Calculated properties

Calculations on Sn2S2SeTe (space group P3m1) (-1% biaxial strain in the (0001) plane) with DFT-LDA yield a density of states within about 0.2 eV of the Fermi level of 0.243 states/eV per atom, an energy relative to the unstrained cell of 1.659 meV/atom and a mean in-plane stress, positive in tension of -1.095 GPa.
Calculations on rhombohedral PtCo3SnS2 (space group No. 166) with GGA-PBEsol (remark: doubtful) yield a density of states within about 0.2 eV of the Fermi level of 0.835 states/eV per atom and a spin polarisation near the Fermi level of -6.24 %.
With PBE+D3(BJ), we obtain for trigonal In4TeSeS2 (space group No. 156) a formation energy of -0.45 eV per atom.
With GGA-PBEsol, we obtain for chalcopyrite BeSnAs2 (space group No. 122) (uniaxial [110] strain of +0.5%) a volume of 22.0 Å³ per atom.
Calculations on rock-salt NaF (space group Fm-3m) with GGA-PBE yield a calculated smallest direct gap of 6.020 eV. Experimentally, it has a band gap of 11.9 eV.
Calculations on hexagonal SiSbAsO7 (space group No. 173) (pressure: 10 GPa) with HSE06@PBE yield a calculated band gap of 4.08 eV.
With PET-OMat-S+D3(BJ) (machine-learned potential), we obtain for tetradymite-type Sb2SeTe2 (space group R-3m) (+1.6% biaxial strain in the (0001) plane, other dimensions held) an energy relative to the unstrained cell of 3.750 meV/atom and a mean in-plane stress, positive in tension of 1.238 GPa.
With GGA-PBE, we obtain for orthorhombic TiTaW2Co12 (space group No. 38) (+1.5% biaxial strain in (001), no Poisson relaxation) a calculated band gap of 0.00 eV.
Calculations on tetragonal Fe5B2Si (space group No. 140) (uniaxial [001] strain of +0.75%) with GGA-PBE yield a lattice constant a of 5.517 Å, a lattice constant c of 10.41 Å, a density of 6.894 g/cm³, a mean distance to the nearest neighbour of 2.108 Å, a shortest distance from Fe to its first shell of neighbours of 2.148 Å and a longest distance from Fe to its first shell of neighbours of 2.603 Å. Measurements on unstrained Fe5B2Si (tetragonal Cr5B3-type, I4/mcm) find a = 5.556, c = 10.348 Å (X-ray powder diffraction).
Calculations on hexagonal indium (In) (space group No. 191) with PBE+D3 yield a density of states within about 0.2 eV of the Fermi level of 0.530 states/eV per atom.
With GGA-PBEsol, we obtain for rhombohedral copper indium sulfide (CuInS2) (space group No. 166) (remark: without LO-TO splitting) a highest zone-center phonon of 259 cm⁻¹. In experiments on CuInS2 (I-42d), the highest zone-centre phonon is 328 cm⁻¹ (infrared spectroscopy).
Calculations on rhombohedral lithium hexafluoroferrate (Li3FeF6) (space group No. 148) with PET-OMat-S (machine-learned potential) yield a volume of 10.9 Å³ per atom.